Computed values

KNaLi2Se2 [No. 99]; r2SCAN meta-GGA; volume 22.4 Å³ per atom
La2AgCu [No. 225]; MACE-MPA-0 (machine-learned potential); volume 26.4 Å³ per atom
SnPt2Se6 [No. 164], (0001) biaxial strain, ε = +1%; r²SCAN+D3(BJ); volume 22.8 Å³ per atom
Ti2Se [No. 194]; DFT (PBEsol); volume 16.9 Å³ per atom [observed: Ti2Se (Pnnm): volume = 16.46 Å³/atom (diffraction)]
InS [No. 12]; HSE06+D3(BJ); volume 25.4 Å³ per atom [observed: InS (Pnnm): volume = 23.29 Å³/atom (diffraction)]
MgHgSeTe [No. 160]; DFT (PBEsol); volume 30.4 Å³ per atom
Zr2B [No. 160]; r²SCAN+SOC; volume 17.1 Å³ per atom
ordered Mg0.8Zn0.2O [No. 139], (001) biaxial strain, ε = +2.4%; PET-OMat-S+D3(BJ) (machine-learned potential); volume 9.8 Å³ per atom
ScCdSn [No. 63]; PET-MAD-S 1.6 (machine-learned potential); volume 21.8 Å³ per atom
Al3B3As4Sb2 [No. 156], (0001) biaxial strain, ε = +1.5%; DFT (PBEsol) (remark: doubtful: the k-mesh, or the interpolation on it, may be too coarse); volume 20.0 Å³ per atom
MgLiN [No. 131]; DFT (PBEsol); volume 11.5 Å³ per atom
LaAg2Al2 [No. 139], pressure: 1.5 GPa; PET-OMAD-S (machine-learned potential) (remark: doubtful: it relaxed to a cell whose proportions differ from the given one's by over 8%); volume 20.3 Å³ per atom
NiSi2 [Fm-3m], +1.5% biaxial strain in the (110) plane; GFN1-xTB (tight binding); volume 15.1 Å³ per atom [observed: unstrained NiSi2 (Fm-3m): volume = 13.17 Å³/atom (diffraction)]
SrSO4 [I41/amd]; PET-OMAD-S (machine-learned potential); volume 13.9 Å³ per atom [observed: SrSO4 (Pnma): volume = 12.83 Å³/atom (diffraction)]
HfZrMoAu [No. 216]; BEEF-vdW; volume 19.2 Å³ per atom
Ti2Fe [No. 63]; MACE-MPA-0 (machine-learned potential); volume 14.0 Å³ per atom
TaNi [No. 129]; PET-MAD-S 1.6 (machine-learned potential); volume 14.3 Å³ per atom
MgCN2 [No. 166], -0.5% strain applied along the [0001] axis; DFT-LDA; volume 10.4 Å³ per atom
TaNb2Mo3Al2 [C2]; N12; volume 15.9 Å³ per atom
Mn2Cd2SSe3 [No. 160]; DFT (PBEsol) (remark: not the ground state); volume 19.8 Å³ per atom
NiPdIn4 [P4/mmm]; r2SCAN meta-GGA; volume 20.7 Å³ per atom
BaAgZn2 [No. 160]; PET-OMAD-S (machine-learned potential); volume 24.6 Å³ per atom
zinc-blende CdS, (110) biaxial strain, ε = +0.5%; r²SCAN-L; volume 25.7 Å³ per atom [observed: unstrained CdS (F-43m): volume = 24.81 Å³/atom (diffraction)]
DyYTi4Co4 [No. 65]; DFT (PBEsol); volume 16.3 Å³ per atom